Computed values

When Pt4Ni3Sn (space group I4/mmm) (spins alternating (100) planes) is calculated with PBEsol, the cell volume per atom is 13.8 Å3/atom. When Ir6 Mo1 Nb1 (space group P-6m2) (+1.6% uniaxial strain along [1-100]) is calculated with PBEsol, the cell volume per atom is 14.6 Å3/atom. When Al1 N4 Sc1 Y2 (space group C2/m) is calculated with PET-MAD-S 1.6 (machine-learned potential), the cell volume per atom is 12.3 Å3/atom. We ran PET-OMAD-S (machine-learned potential) on Au2 Cu3 (space group Fdd2) and found that its cell volume per atom is 13.7 Å3/atom. We ran PET-OMat-S (machine-learned potential) on LaPtIn4Ga2 (space group P4/mmm) (+3% biaxial strain in the (001) plane) and found that its cell volume per atom is 24.2 Å3/atom. We ran PET-OMat-S (machine-learned potential) on Rb4NiO4 (space group C2/m) and found that its cell volume per atom is 21.6 Å3/atom. In the lab, unstrained Hf3N4 (I-43d) shows a volume of 10.75 Å³/atom (diffraction). We ran PET-MAD-S 1.6 (machine-learned potential) on cubic Hf3N4 (+3% biaxial strain in the (110) plane) and found that its cell volume per atom is 11.2 Å3/atom. When Co1 Ir3 Ru3 (space group Cm) (spins parallel) is calculated with r2SCAN (remark: doubtful), the cell volume per atom is 13.5 Å3/atom.